## Li<sub>2</sub>O<sub>4</sub>PTl (I-42m, No. 121)
GGA-PBEsol results
volume per atom: 12.4 Å3/atom

## tetragonal LuZrTi₂P₂ (I4mm), (001) in-plane biaxial strain of +1.5%
GGA-PBEsol results
volume per atom: 16.9 Å3/atom

## AgAu<sub>2</sub>In<sub>2</sub> (P-3m1, No. 164)
MACE-MPA-0 (machine-learned potential) results
volume per atom: 22.1 Å3/atom

## Hf<sub>2</sub>P<sub>6</sub>Sc<sub>3</sub>Zr (C2/m, No. 12)
r²SCAN results
volume per atom: 18.4 Å3/atom

## HgSeSn (P3m1, No. 156)
HSEsol results
volume per atom: 26.5 Å3/atom

## Au<sub>2</sub>BiPb<sub>2</sub>Sb (P-4m2, No. 115)
AM05 results
volume per atom: 27.2 Å3/atom

## GePtSi<sub>3</sub>V<sub>3</sub> (P4mm, No. 99)
PET-MAD-S 1.6 (machine-learned potential) results
volume per atom: 13.3 Å3/atom

## AuBaO<sub>2</sub> (C2/m, No. 12)
GGA-PBEsol results
volume per atom: 17.6 Å3/atom

## AsLa<sub>2</sub>S (P4/mmm, No. 123)
HSE results
volume per atom: 27.4 Å3/atom

## YNi2B2 (C2/c)
MACE-MPA-0 (machine-learned potential) results
volume per atom: 12.1 Å3/atom

## YZr<sub>3</sub> (P6<sub>3</sub>/mmc, No. 194)
HSE results
volume per atom: 25.4 Å3/atom

## orthorhombic calcium chloride (Pnnm, No. 58)
PET-OMAD-S (machine-learned potential) results
volume per atom: 27.7 Å3/atom
observed: volume 28.09 Å³/atom (diffraction)